Task: estimate the GFN1-xTB (tight binding) result for GeSi5 (P3m1).
Answer: volume 22.3 Å³ per atom

Task: estimate the GFN1-xTB (tight binding) result for Pb3CdSeTe3 (Pmmm) (-2.4% uniaxial strain along [010]).
Answer: volume 28.0 Å³ per atom

Q: What does GGA-PBE give for AlAg (C2/m)?
A: The volume is 17.0 Å³ per atom.
As measured, AlAg (R-3m) has a volume of 17.18 Å³/atom (diffraction).

Task: estimate the rev-vdW-DF2 result for PbV2O6 (C2/m) (+1% biaxial strain in the (001) plane).
Answer: volume 14.5 Å³ per atom

Q: What does GFN1-xTB (tight binding) give for In2PAs (Pmm2) (+1.5% biaxial strain in the (001) plane)?
A: The volume is 27.5 Å³ per atom.

Task: estimate the Buckingham (force field) result for TiO2-II (+1.6% uniaxial strain along [001]).
Answer: volume 10.1 Å³ per atom
Experiment gives unstrained TiO2 (P42/mnm) a volume of 10.39 Å³/atom (300 K, diffraction).

Task: estimate the r²SCAN result for Cd2HgZnTe4 (P3m1) (P3m1 order with 10% unlike pairs).
Answer: volume 33.6 Å³ per atom

Task: estimate the PET-MAD-S 1.6 (machine-learned potential) result for Ge2BiSbTe5 (Cm) (+0.8% biaxial strain in the (001) plane).
Answer: volume 33.1 Å³ per atom

Task: estimate the CHGNet 0.3.0 (machine-learned potential) result for RhCo (R-3m) (-1% uniaxial strain along [11-20]).
Answer: volume 12.7 Å³ per atom

Q: What does GGA-PBE give for Ti2TaWCo8 (R3m)?
A: The volume is 12.3 Å³ per atom.

Q: What does MACE-MPA-0 (machine-learned potential) give for NaKTaNbO6 (R3)?
A: The volume is 14.7 Å³ per atom.

Q: What does GGA-PBE give for SiC (P-6m2)?
A: The volume is 9.2 Å³ per atom.
Experimentally, SiC (R3m) has a volume of 10.36 Å³/atom (diffraction).

Q: What does PBE+U give for Ni2CrO5 (Cmcm)?
A: The volume is 10.9 Å³ per atom.

Q: What does GGA-PBEsol give for Sn2GeSi (P-4m2)?
A: The volume is 27.7 Å³ per atom.

Task: estimate the rev-vdW-DF2 result for CuGe2SnO5 (P3m1).
Answer: volume 14.8 Å³ per atom

Task: estimate the r²SCAN result for Ag2Nb3S6Te (Amm2) (+3% biaxial strain in the (001) plane).
Answer: volume 20.6 Å³ per atom